First-principles data

(110)-oriented zinc-blende indium monophosphide surface, 8.3-Å-thick slab | PBE | conduction band minimum below the vacuum level: 3.71 eV; vs measured: electron affinity 4.4 eV ((110) face, derived from the photoelectric threshold)